{"compound": "trigonal In₂AlN₃", "space_group": "P3m1, trigonal", "system": "-2% biaxial strain parallel to (0001)", "method": "r2SCAN", "theoretical smallest direct gap [eV]": 0.640}
{"compound": "hexagonal ZnWN₂", "space_group": "P6₃/mmc, hexagonal", "system": "-1.5% biaxial strain parallel to (101̄0)", "method": "MN12-SX", "theoretical smallest direct gap [eV]": 2.460}
{"compound": "tetragonal MgCdSn₂P₄", "space_group": "I4̄, tetragonal", "method": "CAM-B3LYP", "theoretical smallest direct gap [eV]": 4.085}
{"compound": "Rb2Na2HgAs2", "space_group": "R-3m", "system": "on the lattice of K2Na2HgAs2", "method": "HSE06", "theoretical smallest direct gap [eV]": 1.411}
{"compound": "tetragonal yttrium oxyfluoride", "system": "+4.5% shear deformation between [110] and [001]", "method": "CAM-B3LYP", "theoretical smallest direct gap [eV]": 9.923, "measured": "unstrained YOF (R-3m): band gap 7.2 eV (powder)"}
{"compound": "tetragonal CuAl₂AsS₂", "space_group": "I4̄m2, tetragonal", "method": "GW (G0W0 from r2SCAN)", "theoretical smallest direct gap [eV]": 1.728}
{"compound": "monoclinic calcium disulfide", "space_group": "C2/c, monoclinic", "method": "HSE06", "theoretical smallest direct gap [eV]": 2.322, "shear modulus (Hill average) [GPa]": 24.81, "Young's modulus (Hill average) [GPa]": 63.53, "Poisson's ratio (Hill average)": 0.281, "longitudinal speed of sound in a polycrystal [km/s]": 5.622, "transverse speed of sound in a polycrystal [km/s]": 3.105}
{"compound": "tetragonal ordered Ga₀.₂Al₀.₈As", "space_group": "I4̄, tetragonal", "method": "HSE06", "theoretical smallest direct gap [eV]": 2.565}
{"compound": "rutile germanium dioxide", "space_group": "P4₂/mnm, tetragonal", "system": "+3.6% shear deformation between [001] and [100]", "method": "DSH", "theoretical smallest direct gap [eV]": 5.117, "measured": "unstrained GeO2 (rutile, P42/mnm): optical gap 5.35 eV (direct-allowed transition)"}
{"compound": "CdScSbTe", "space_group": "R3m", "method": "HSE06", "theoretical smallest direct gap [eV]": 2.229}
{"compound": "triclinic NiO₂F₂", "space_group": "P1̄, triclinic", "system": "+1.2% axial strain in the [010] direction", "method": "HSE06", "theoretical smallest direct gap [eV]": 2.186}
{"compound": "Cd8S6TeSe", "space_group": "Pm", "method": "GW (G0W0 from r2SCAN)", "theoretical smallest direct gap [eV]": 1.929}
{"compound": "tetragonal lithium aluminate", "space_group": "I4̄2d, tetragonal", "method": "HISS", "theoretical smallest direct gap [eV]": 8.356}
{"compound": "Ti2SnO6", "space_group": "Ima2", "method": "PBEsol", "theoretical smallest direct gap [eV]": 3.519}
{"compound": "tetragonal KNaMgTe₂", "space_group": "I4̄m2, tetragonal", "method": "evGW0@r2SCAN", "theoretical smallest direct gap [eV]": 3.374}
{"compound": "rhombohedral SnPS₃", "space_group": "R3̄, rhombohedral", "system": "-1% axial strain in the [112̄0] direction", "method": "HSE06", "theoretical smallest direct gap [eV]": 2.383}
{"compound": "K3TeH", "space_group": "Pm-3m", "method": "HSE06", "theoretical smallest direct gap [eV]": 4.014}
{"compound": "Pb2GeSSe2", "space_group": "Imm2", "system": "on the lattice of Pb2SnSSe2", "method": "HISS", "theoretical smallest direct gap [eV]": 1.110}
{"compound": "tetragonal ordered Ge₀.₇₅Si₀.₂₅", "space_group": "P4̄m2, tetragonal", "method": "LDA", "remark": "doubtful: the gap is so narrow that the bands may be crossed or inverted", "theoretical smallest direct gap [eV]": 0.484}
{"compound": "Ga3AlN2P2", "space_group": "Cmm2", "method": "HISS", "theoretical smallest direct gap [eV]": 0.881}
{"compound": "wurtzite zinc sulfide", "space_group": "P6₃mc, hexagonal", "system": "+0.75% shear deformation between [0001] and [11̄00]", "method": "HSE06", "theoretical smallest direct gap [eV]": 3.450, "measured": "unstrained ZnS (2H, P63mc): band gap 3.91 eV (2 K, gap at Gamma)"}
{"compound": "tetragonal Ga₂Se₂Te", "space_group": "I4₁md, tetragonal", "system": "-3% biaxial strain parallel to (110)", "method": "HSE06", "theoretical smallest direct gap [eV]": 2.495, "energy relative to the unstrained cell [meV/atom]": 7.456, "mean in-plane stress, positive in tension [GPa]": -1.413}
{"compound": "monoclinic ordered Hg₀.₂₅Zn₀.₇₅S", "space_group": "Cm, monoclinic", "system": "P = 0.5 GPa", "method": "r2SCANh", "theoretical smallest direct gap [eV]": 2.236}
{"compound": "orthorhombic sodium metaborate", "space_group": "Cmc2₁, orthorhombic", "system": "+3% axial strain along [010] at fixed cross-section", "method": "DD-RSH-CAM", "theoretical smallest direct gap [eV]": 9.391}
{"compound": "monoclinic Rb₂TlInBr₄", "space_group": "P2/m, monoclinic", "system": "at the lattice parameters of K₂TlInBr₄", "method": "GW (G0W0 from r2SCAN)", "theoretical smallest direct gap [eV]": 4.451}
{"compound": "tetragonal YGa₃Al₂N₆", "space_group": "P4̄m2, tetragonal", "method": "HSE06", "theoretical smallest direct gap [eV]": 2.924}
{"compound": "triclinic C₆H₄ClNO₂", "space_group": "P1, triclinic", "system": "P = 4 GPa", "method": "HSE06+D3(BJ)", "theoretical smallest direct gap [eV]": 4.226}
{"compound": "tetragonal Zn₂SnGeP₄", "space_group": "I4̄, tetragonal", "system": "+3.6% shear deformation between [100] and [001]", "method": "MN15", "theoretical smallest direct gap [eV]": 3.091}
{"compound": "ferroelectric sodium nitrite", "system": "P = 10 GPa", "method": "HSE06@PBE", "theoretical smallest direct gap [eV]": 4.237, "measured": "NaNO2 (Imm2) at ambient pressure: optical gap 3.14 eV (293.15 K, optical absorption edge)"}
{"compound": "rhombohedral Ga₈PAs₆Sb", "space_group": "R3m, rhombohedral", "system": "at the lattice parameters of Al₈PAs₆Sb", "method": "TASK", "theoretical smallest direct gap [eV]": 0.521}
{"compound": "tetragonal Cu₄ZrS₄", "space_group": "I4̄2m, tetragonal", "method": "MS-B86bl", "theoretical smallest direct gap [eV]": 1.879}
{"compound": "orthorhombic BAl₂N₃", "space_group": "Cmc2₁, orthorhombic", "method": "HISS", "theoretical smallest direct gap [eV]": 6.910}